MgMoN2 (P63/mmc): calculated and measured properties

Volume: calculated: PET-OMat-S+D3(BJ) (machine-learned potential) 9.528 Å³/atom; the RPA on the volume (on PBEsol's orbitals) 9.7 Å³/atom; optB88-vdW 9.765 Å³/atom; r2SCAN+SOC 9.645 Å³/atom; PBEsol 9.557 Å³/atom; SevenNet-0 (machine-learned potential) 9.867 Å³/atom; BEEF-vdW 9.852 Å³/atom; PBE 9.8 Å³/atom; HSE06 9.5 Å³/atom; OFR2 9.602 Å³/atom; r2SCAN 9.645 Å³/atom; vdW-DF3-opt1 9.62 Å³/atom; r2SCAN+rVV10 9.59 Å³/atom; r2SCAN+D3(BJ) 9.528 Å³/atom | measured: 9.68 Å³/atom (298 K, diffraction)
Lattice constant a: calculated: HSE06 2.893 Å; LDA 2.863 Å; PBEsol 2.899 Å; r2SCAN 2.911 Å | measured: 2.924 Å (powder XRD)
Lattice constant c: calculated: LDA 10.74 Å; HSE06 10.49 Å; PBEsol 10.51 Å; r2SCAN 10.52 Å | measured: 10.472 Å (powder XRD); 10.55 Å (powder XRD)